{"formula": "NbSiCSn", "sg": "R3m", "case": "at 3 GPa", "xc": "DFT (PBE)", "density of states within about 0.2 eV of the Fermi level [states/eV per atom]": 0.718}
{"formula": "Ru2MoTiN2", "sg": "P4mm, No. 99", "xc": "WC", "remark": "doubtful: it includes the strain energy of another functional's geometry", "formation energy [eV per atom]": -0.07}
{"formula": "MgSiO3", "sg": "C2/m", "case": "+2.25% uniaxial strain along [010]", "xc": "DFT (PBE)", "volume [Å³ per atom]": 10.5, "experimental value": "unstrained MgSiO3 (Pbca): volume 10.42 Å³/atom (diffraction)"}
{"formula": "Zn5MgS4Te2", "sg": "P3m1, No. 156", "case": "+1.5% biaxial strain in the (0001) plane", "xc": "DFT (PBEsol)", "energy relative to the unstrained cell [meV/atom]": 3.353, "mean in-plane stress, positive in tension [GPa]": 1.690}
{"formula": "SnSi4", "sg": "C2/m", "xc": "DFT (PBE)", "density of states within about 0.2 eV of the Fermi level [states/eV per atom]": 0.201}
{"formula": "α-NaBH4", "sg": "F-43m", "xc": "DFT-LDA", "calculated band gap [eV]": 6.05}
{"formula": "NiCo2PdO4", "sg": "P2/m, No. 10", "case": "-2.25% biaxial strain in the (100) plane, other dimensions held", "xc": "optB88-vdW", "calculated band gap [eV]": 0.00}
{"formula": "Al8AsPSb6", "sg": "Amm2, No. 38", "case": "+1.8% shear strain between [001] and [100]", "xc": "DFT-LDA", "remark": "doubtful", "hole mass (harmonic mean over directions) [m_e]": 0.341}
{"formula": "Ta2W2GeSi7", "sg": "Pm, No. 6", "xc": "MACE-MPA-0 (machine-learned potential)", "formation energy [eV per atom]": -0.33}
{"formula": "TiNb2TaC4", "sg": "P2/m", "case": "+1.6% biaxial strain in the (010) plane, other dimensions held", "xc": "DFT (r2SCAN)", "mean distance to the nearest neighbour [Å]": 2.234, "shortest distance from Ta to its first shell of neighbours [Å]": 2.230, "longest distance from Ta to its first shell of neighbours [Å]": 2.244}
{"formula": "AlCr3N", "sg": "Pm-3m, No. 221", "case": "on the lattice of Cr3GaN", "xc": "DFT-LDA", "largest spin moment on one atom [μB]": 0.000, "Poisson's ratio (Hill average)": 0.304, "longitudinal speed of sound in a polycrystal [km/s]": 8.499, "transverse speed of sound in a polycrystal [km/s]": 4.506, "elastic Debye temperature [K]": 684.2}
{"formula": "AlGaInN3", "sg": "P3m1, No. 156", "xc": "HSE06@PBE", "calculated smallest direct gap [eV]": 1.803}
{"formula": "Ga2CO", "sg": "P-6m2, No. 187", "xc": "MACE-MPA-0 (machine-learned potential)", "shear modulus (Hill average) [GPa]": 53.60, "Young's modulus (Hill average) [GPa]": 145.0, "elastic constant C11 [GPa]": 222.6, "elastic constant C12 [GPa]": 143.6, "elastic constant C13 [GPa]": 132.7, "elastic constant C33 [GPa]": 210.1}
{"formula": "Nowotny–Juza ZnLiP", "case": "-1% biaxial strain in the (001) plane", "xc": "DFT (PBEsol)", "static dielectric constant": 14.8, "experimental value": "unstrained ZnLiP (zincblende, F-43m): static permittivity 9.6"}
{"formula": "Pb2TiSnO6", "sg": "Pmm2", "xc": "MS2", "remark": "doubtful: it includes the strain energy of another functional's geometry", "formation energy [eV per atom]": -2.04}
{"formula": "ReVS4", "case": "freestanding sheet, -2% biaxial strain in its plane", "xc": "DFT (r2SCAN)", "calculated smallest direct gap [eV]": 1.597}
{"formula": "NaSb", "sg": "P21/c, No. 14", "case": "-1.6% biaxial strain in the (100) plane", "xc": "DFT (r2SCAN)", "lattice constant a [Å]": 6.822, "lattice constant b [Å]": 6.235, "lattice constant c [Å]": 12.28, "density [g/cm³]": 4.121, "mean distance to the nearest neighbour [Å]": 3.027, "shortest distance from Na to its first shell of neighbours [Å]": 3.194, "experimental value": "NaSb (P21/c): a = 6.8, b = 6.34, c = 12.48 Å (experimental cell quoted from Crystal Structures 1, on the paper's own axes); unstrained NaSb (P21/c): density 4.03 g/cm³ (X-ray)"}
{"formula": "Os4NaCsO12", "sg": "I-4m2, No. 119", "xc": "SevenNet-0 (machine-learned potential)", "remark": "doubtful", "formation energy [eV per atom]": -1.18}
{"formula": "Mo2S3Se", "sg": "P-3m1, No. 164", "xc": "GFN1-xTB (tight binding)", "remark": "doubtful: it relaxed to a cell whose proportions differ from the given one's by over 8%", "volume [Å³ per atom]": 18.5}
{"formula": "TiSrN2", "sg": "P-6m2, No. 187", "xc": "DFT (PBE)", "lowest optical phonon at the zone centre (negative if imaginary) [cm⁻¹]": -619.0}
{"formula": "GaSc4YN6", "sg": "C2, No. 5", "case": "on the lattice of YSc4InN6", "xc": "DFT (PBE)", "remark": "doubtful", "mean electron effective mass [electron masses]": 0.31}
{"formula": "Sn2GeSi", "sg": "Pm, No. 6", "xc": "DFT-LDA", "calculated band gap [eV]": 0.00}
{"formula": "Zn5CaO6", "sg": "P-4m2, No. 115", "xc": "SevenNet-l3i5 (machine-learned potential)", "shear modulus (Hill average) [GPa]": 22.87, "Young's modulus (Hill average) [GPa]": 64.47, "elastic constant C11 [GPa]": 186.2, "elastic constant C12 [GPa]": 66.54, "elastic constant C13 [GPa]": 107.1, "elastic constant C33 [GPa]": 133.8}
{"formula": "YLaMgO4", "sg": "I4mm, No. 107", "case": "at 4 GPa", "xc": "DFT (PBEsol)", "remark": "doubtful", "hole mass (harmonic mean over directions) [m_e]": 1.661}
{"formula": "BiSbSeTe2", "case": "freestanding sheet, +0.8% uniaxial strain in its plane, at right angles to a shortest lattice vector", "xc": "HSE06@PBE", "calculated smallest direct gap [eV]": 1.395}
{"formula": "β-MoGe2", "sg": "I4/mmm, No. 139", "case": "+1% biaxial strain in the (001) plane", "xc": "CHGNet 0.3.0 (machine-learned potential)", "volume [Å³ per atom]": 15.6, "experimental value": "unstrained MoGe2 (Pnma): volume 15.65 Å³/atom (diffraction)"}
{"formula": "YSc2InP4", "sg": "I4/mmm", "xc": "PET-MAD-S 1.6 (machine-learned potential)", "bulk modulus [GPa]": 91}
{"formula": "Ga2CuAgSe4", "sg": "I-4, No. 82", "case": "-1.5% uniaxial strain along [110]", "xc": "DFT (PBEsol)", "volume [Å³ per atom]": 22.8}
{"formula": "Cd3SnSe2Te2", "sg": "P4mm, No. 99", "case": "+1.6% uniaxial strain along [110], other dimensions held", "xc": "rev-vdW-DF2", "density of states within about 0.2 eV of the Fermi level [states/eV per atom]": 0.266, "energy relative to the unstrained cell [meV/atom]": 1.680, "uniaxial stress, positive in tension [GPa]": 1.437}
{"formula": "Fe7MnBi4O18", "sg": "P1, No. 1", "xc": "PBE+U", "formation energy [eV per atom]": -1.71}
{"formula": "HfSiC2", "sg": "Cm, No. 8", "xc": "GLLB-SC", "remark": "doubtful", "mean electron effective mass [electron masses]": 0.91}
{"formula": "SiSn", "sg": "P63mc, No. 186", "xc": "MACE-MPA-0 (machine-learned potential)", "energy relative to the P-3m1 structure [meV/atom]": -8.53}